Calculations on TiSiC₂ (No. 160) with r²SCAN yield a volume of 11.7 Å³/atom.

Calculations on MgCdSn₂S₄ (No. 38) with MACE-MPA-0 (machine-learned potential) yield a volume of 29.5 Å³/atom.

Calculations on wurtzite aluminum phosphide (No. 186) with GFN1-xTB (tight binding) yield a volume of 21.5 Å³/atom.

With LDA, we obtain for InAlO3 (P63/mmc) a volume of 10.7 Å³/atom.

With PET-OMat-S (machine-learned potential), we obtain for C3Si5 (Cmm2) a volume of 12.6 Å³/atom.

Calculations on lithium arsenide (No. 194) with GGA-PBEsol yield a volume of 16.0 Å³/atom. When it is measured, the volume is 16.27 Å³/atom (diffraction).

With GGA-PBEsol, we obtain for silicon carbide (No. 156) a volume of 10.6 Å³/atom. In the lab, SiC (R3m) shows a volume of 10.33 Å³/atom (diffraction).

With GGA-PBEsol, we obtain for Co4BC (I422) (spins ferromagnetic) a volume of 8.3 Å³/atom.

Calculations on HfTaV₄N₆ (No. 156) with SevenNet-0 (machine-learned potential) (remark: doubtful: it relaxed to a cell whose proportions differ from the given one's by over 8%) yield a volume of 9.4 Å³/atom.

With LDA, we obtain for Mo₄IrPt₂Ag (No. 25) a volume of 14.7 Å³/atom.

Calculations on Rb₂FBr (No. 127) (+0.5% [100] uniaxial strain) with WC yield a volume of 29.6 Å³/atom.

Calculations on cubic LAO (-3% [110] uniaxial strain) with CHGNet 0.3.0+D3(BJ) (machine-learned potential) yield a volume of 10.7 Å³/atom. In experiments on unstrained LaAlO3 (Pm-3m), the volume is 11.11 Å³/atom (diffraction).

Calculations on ZrTiO4 (I-4m2) with GGA-PBEsol yield a volume of 12.8 Å³/atom.

Calculations on Li₆NbAsO₈ (No. 3) (+2% [010] uniaxial strain) with GGA-PBEsol yield a volume of 9.0 Å³/atom.

Calculations on TaVN2 (P3m1) with CHGNet 0.3.0 (machine-learned potential) yield a volume of 12.0 Å³/atom.

Calculations on Ti₂CdPb (No. 47) ((001) plane strained biaxially by -0.75%) with GGA-PBE yield a volume of 19.7 Å³/atom.

Calculations on Ti2NbTa2C5 (R3m) (-2% uniaxial strain along [1-100]) with GGA-PBEsol yield a volume of 10.5 Å³/atom.

Calculations on CdZnSeTe (No. 156) with RPBE yield a volume of 31.9 Å³/atom.

With rev-vdW-DF2, we obtain for MnBi2S4 (R-3m) a volume of 23.4 Å³/atom.

Calculations on YSc₂InN₄ (No. 119) with PET-MAD-S 1.6 (machine-learned potential) yield a volume of 12.6 Å³/atom.

With PET-MAD-S 1.6 (machine-learned potential), we obtain for CuGaPCl (R3m) a volume of 20.2 Å³/atom.

With r²SCAN, we obtain for Sc₂InAl₃Cu₃O₁₂ (No. 8) a volume of 10.9 Å³/atom.

Calculations on aluminum tantalate (No. 36) (under an applied pressure of 5 GPa) with MACE-MPA-0 (machine-learned potential) yield a volume of 11.8 Å³/atom. Experiment gives AlTaO4 (C2/m) at ambient pressure a volume of 11.73 Å³/atom (diffraction).

With GGA-PBE, we obtain for In₂AlGaO₆ (No. 146) ((0001) plane strained biaxially by -2%) a volume of 10.8 Å³/atom.

With GGA-PBEsol, we obtain for Ag3Cu2Cl5 (C2/m) (-1% biaxial strain in the (010) plane) a volume of 20.9 Å³/atom.

With r²SCAN+D3(BJ), we obtain for Ga₆Al₂TeSe₇ (No. 156) ((101̄0) plane strained biaxially by +1%) a volume of 25.7 Å³/atom.

Calculations on MgSnO₂ (No. 99) with PBEsol+D3 yield a volume of 16.3 Å³/atom.

With PET-OMat-S (machine-learned potential), we obtain for Zr₃Ag₄Ge₂ (No. 189) ((0001) plane strained biaxially by -2%) a volume of 18.6 Å³/atom.

With rev-vdW-DF2, we obtain for SnZr₂MoS₈ (No. 156) a volume of 21.2 Å³/atom.

With PET-OMAD-S (machine-learned potential), we obtain for MgZnO₂ (No. 123) ((001) plane strained biaxially by -0.75%) a volume of 9.5 Å³/atom.

With GGA-PBE, we obtain for WGa₄ (No. 71) a volume of 17.7 Å³/atom.

With r²SCAN, we obtain for CuInSiO4 (I212121) (at 3 GPa) a volume of 11.5 Å³/atom.